DFT results

rutile tungsten(IV) oxide by LDA -> atomic volume 10.8 Å3/atom; vs measured: WO2 (P21/c): volume = 11.09 Å³/atom (diffraction)
Al2NP (space group P3m1) by LDA -> B_0 119 GPa
MgAu2PbSn2 (space group R3m) by LDA -> atomic volume 23.9 Å3/atom
NbTi3Si4 (space group Pmmm) by PET-OMat-S (machine-learned potential) -> E_form -0.48 eV per atom
ordered Sc0.25In0.75N (space group P3m1) by LDA -> computed minimum direct energy gap 0.566 eV
B2 InRh by PBE -> theoretical density 10.65 g/cm³, average nearest-neighbour interatomic distance 2.804 Å, lattice constant a 3.238 Å, mean In-site bond distance (CN = 8) 2.804 Å; vs measured: a = 3.2 Å (CsCl type (B2))
AuInSn (space group Amm2), under uniaxial strain of -1% in the [001] direction by r2SCAN -> computed bandgap 0.00 eV
InGa2P3 (space group Imm2) by PBEsol -> E_form -0.33 eV per atom
spinel cobalt rhodium oxide, +1% biaxial strain parallel to (001) by r2SCAN -> theoretical density 7.042 g/cm³, average nearest-neighbour interatomic distance 2.002 Å, distance from oxygen to the closest atom in its first coordination shell 1.981 Å, largest O–ligand distance in the first coordination shell 2.060 Å, lattice strain perpendicular to the (001) planes -1.158 %
C54 titanium disilicide by BLYP -> average DOS within approximately ±0.2 eV of the Fermi level 0.387 states/eV per atom
BaSnS2 (space group P21/c) by HSE06@PBE -> computed bandgap 2.29 eV; vs measured: band gap = 2.4 eV (monoclinic)
face-centered cubic palladium by PET-OMAD-S (machine-learned potential) -> atomic volume 14.5 Å3/atom; vs measured: volume = 14.71 Å³/atom (diffraction)